Simulation summary

Q: What does PBEsol0 give for K3PSe3S in Cm, no. 8?
A: The computed bandgap is 4.05 eV.

Q: What does mBEEF give for SrPt2Hg3 in P6/mmm (on the lattice of SrPt2Zn3)?
A: The computed bandgap is 0.00 eV.

Task: estimate the HSE06+D3(BJ) result for Hf2SnS5Te in P1.
Answer: computed direct band gap 1.534 eV

Task: estimate the PBEsol result for Rb3ClI2 in Immm, no. 71.
Answer: highest Γ-point phonon frequency of the simulation cell 114.4 1/cm

Q: What does SG4 give for Ag2ZnSiO4 in Pc, no. 7 ([001] axis strained uniaxially by -0.5%)?
A: The strain energy is 0.051 meV per atom and the σ (uniaxial, tension positive) is -0.221 GPa.

Task: estimate the MS-PBEl result for tetragonal SiS2 (-0.8% biaxial strain parallel to (001)).
Answer: computed bandgap 3.83 eV

Task: estimate the r²SCAN+SOC result for LuPd in Cmcm.
Answer: D(E) averaged from about 0.2 eV below to about 0.2 eV above EF 0.604 states/eV per atom and average vF 5.434 10⁵ m/s

Q: What does HSE06 give for AgSO4 in I-4, no. 82 (remark: without LO-TO splitting)?
A: The ω_max(Γ) is 1066 1/cm.
In the lab, AgSO4 (beta, monoclinic CuSO4-related, P21/c) shows a highest zone-centre phonon of 1184 cm⁻¹ (powder, Raman spectroscopy).

Q: What does r2SCAN give for NaCu4P3 in R-3m, no. 166?
A: The formation energy per atom is -0.17 eV atom⁻¹.

Task: estimate the PBEsol+DMFT result for Ta3Ti3CN2 in P3m1, no. 156.
Answer: maximum PM-phase persistent d-shell moment 0.080 μ_B, maximum equal-time d-shell moment 1.537 μ_B and mass enhancement m*/m 1.072

Q: What does PBEsol give for CuPtSn8 in C222, no. 21?
A: The wavenumber of the lowest-lying optical phonon at the Brillouin zone centre (negative if imaginary) is 39.23 1/cm.

Q: What does MACE-MPA-0 (machine-learned potential) give for ScPtNi2 in P4/mmm (at 10 GPa)?
A: The wavenumber of the lowest-lying optical phonon at the Brillouin zone centre (negative if imaginary) is 141.9 1/cm.

Task: estimate the RS-DDH+SOC result for MgZn4Se3Te2 in R3m (-2% biaxial strain in the (0001) plane).
Answer: computed bandgap 1.26 eV

Task: estimate the r²SCAN+rVV10 result for SnGeBi2Te5 in R3m (+1.6% uniaxial strain along [1-100]).
Answer: a 4.371 Å, c lattice constant 54.65 Å, crystal density 6.940 g/cm³, average nearest-neighbor distance ⟨dNN⟩ 3.004 Å, minimum first-shell coordination distance d_min of Sn 2.964 Å and longest Sn bond length in the first coordination shell 2.982 Å

Q: What does LDA give for rhombohedral KNbO3 in R3m (+4.5% uniaxial strain along [11-20], other dimensions held) (remark: doubtful)?
A: The strain energy is 17.80 meV per atom and the σ (uniaxial, tension positive) is 10.16 GPa.

Q: What does r2SCAN give for BaCa in Cmmm, no. 65?
A: The electron-phonon resistivity at 300 K is 60.5 μΩ·cm.

Task: estimate the HSE06 result for Mn2PtGe in P4/mmm, no. 123.
Answer: elastic stiffness constant C13 103.0 GPa, elastic stiffness constant C33 170.5 GPa, elastic stiffness constant C44 65.62 GPa, maximum spin magnetic moment on a single atom 4.332 μ_B, ν_VRH 0.319 and longitudinal sound velocity vl (polycrystalline) 4.102 km/s

Task: estimate the r2SCAN result for Au2CaGeSe2Te2 in C2 (remark: doubtful: the cells may differ in a second way, such as a distortion that only some of them made, so their differences needn't come from the stated change).
Answer: formation energy per atom -0.56 eV atom⁻¹

Task: estimate the PBEsol result for Cs4H4TeSSe2 in Cm.
Answer: average electron effective mass 0.41 m₀

Task: estimate the GFN1-xTB (tight binding) result for InAl3P3As in Pm, no. 6 (at the lattice parameters of GaAl3P3As) (remark: without LO-TO splitting).
Answer: ω_max(Γ) 429 1/cm

Q: What does PBEsol give for D03-ordered Fe3Al (+2.4% biaxial strain parallel to (111))?
A: The cell volume per atom is 11.8 Å3/atom.

Q: What does PBEsol give for CaPdF6 in Fm-3m, no. 225 (remark: without LO-TO splitting)?
A: The ω_max(Γ) is 628 1/cm.

Task: estimate the SevenNet-l3i5 (machine-learned potential) result for InBSb2 in R3m, no. 160.
Answer: B0 46 GPa

Task: estimate the OFR2 result for Sr2Fe2OSe2F2 in I4/mmm.
Answer: D(E) averaged from about 0.2 eV below to about 0.2 eV above EF 0.413 states/eV per atom, spin polarization around the Fermi energy -22.96 % and maximum spin magnetic moment on a single atom 3.397 μ_B

Task: estimate the PBEsol result for RuWCN in I4_1md, no. 109 (remark: without LO-TO splitting).
Answer: ω_max(Γ) 651 1/cm

Task: estimate the PBEsol result for CrFeCoGe in F-43m, no. 216 (remark: doubtful).
Answer: magnetic moment per atom 0.64 μ_B/atom
Experiment gives CrFeCoGe (F-43m) a saturation moment per atom of 0.75 μB (polycrystal, 5 K, M(H) in a PPMS).

Task: estimate the HSE12s+SOC result for Sc2HfCu in P4/mmm, no. 123 (ε = +1% along [001], all other strain components zero).
Answer: computed bandgap 0.00 eV

Q: What does r2SCAN give for CsKRb2Te2 in P-3m1?
A: The wavenumber of the lowest-lying optical phonon at the Brillouin zone centre (negative if imaginary) is 39.66 1/cm.

Task: estimate the PET-OMat-S (machine-learned potential) result for In2Al2P3Bi in Amm2, no. 38.
Answer: formation energy per atom -0.21 eV atom⁻¹

Task: estimate the PBEsol result for LiAgSe in Cmme.
Answer: ⟨ε∞⟩ 6.227 and orientationally averaged refractive index in the long-wavelength limit 2.495

Q: What does r²SCAN+SOC give for Cs2CaCd2S4 in C2/m, no. 12?
A: The hole effective mass (harmonic mean over directions) is 0.918 m₀.

Q: What does PBEsol give for GaAlAsSb in R3m, no. 160?
A: The B0 is 60 GPa.